Computed values

DFT-PBE gives gamma-N4Si3 (space group No. 227) (remark: doubtful: it includes the strain energy of another functional's geometry) a structural energy difference relative to the P63/m form of 144.6 meV/atom.
DFT-PBE predicts that CsOs2O6 (space group Fd-3m) (+1.5% biaxial strain in the (001) plane) has a mean atomic volume of 15 Å³/atom.
GFN1-xTB (tight binding) gives CGe2Si (space group No. 156) (+3% biaxial strain in the (0001) plane) a N(E) within ~0.2 eV of E_F of 0.135 states/eV per atom, an E_strain of 16.28 meV/atom and a half-trace of the in-plane stress tensor (compression negative) of 4.562 GPa.
RPBE predicts that GeSi4 (space group No. 160) (+1.5% biaxial strain in the (0001) plane) has a calculated direct gap E_g,dir of 0.990 eV.
MEAM (force field) predicts that Fe3Mn (space group No. 12) (+2% biaxial strain in the (001) plane, other dimensions held) has an E_strain of 9.664 meV/atom and a half-trace of the in-plane stress tensor (compression negative) of 6.161 GPa.
In experiments on unstrained Sb2SeTe2 (R-3m), the volume is 30.32 Å³/atom (302 K, diffraction). vdW-DF-cx gives Sb2SeTe2 (space group No. 160) (+2% uniaxial strain along [11-20]) a mean atomic volume of 31 Å³/atom.
optB86b-vdW gives a sheet of In3Se2S (+1% biaxial strain in its plane) (remark: doubtful) a valence band maximum below the vacuum level of 6.2 eV.
DFT (LDA) predicts that Se2Zr (space group No. 225) (remark: doubtful) has a N(E) within ~0.2 eV of E_F of 0.548 states/eV per atom.
DFT-PBEsol predicts that Al3As3Ga2P2 (space group No. 8) (remark: doubtful) has an effective mass of electrons of 0.33 m₀.
CHGNet 0.3.0 (machine-learned potential) predicts that NbPtYZn (space group No. 6) (+0.5% biaxial strain in the (001) plane) (remark: doubtful: it relaxed to a cell whose proportions differ from the given one's by over 8%) has an E_strain of 0.474 meV/atom and a half-trace of the in-plane stress tensor (compression negative) of 0.750 GPa.
optB86b-vdW gives NbSi4W (space group No. 123) a mean atomic volume of 14 Å³/atom.
PBE+U predicts that Li3NiO8V3 (space group No. 5) has a mean atomic volume of 10 Å³/atom.
DFT-PBEsol gives GaIn3Se2Te2 (space group No. 5) a minimum first-shell distance around Ga of 2.448 Å and a d_max from Ga to its first coordination shell of 2.655 Å.
DFT-PBE predicts that In2Sc3Al3N8 (space group Cm) (on the lattice of In2Ga3Al3N8) has a mean distance to the closest neighbouring atom of 1.940 Å and an average distance from the Sc site to its 4 nearest neighbors of 2.032 Å.
LAK gives fluorite-type Ga2Pt a N(E) within ~0.2 eV of E_F of 0.360 states/eV per atom and a mean magnitude of the group velocity on the Fermi surface of 11.23 10⁵ m/s.
optB88-vdW predicts that C2Hf3N4Nb3 (space group No. 12) (C2/m order with 50% unlike pairs) has a mean atomic volume of 12 Å³/atom.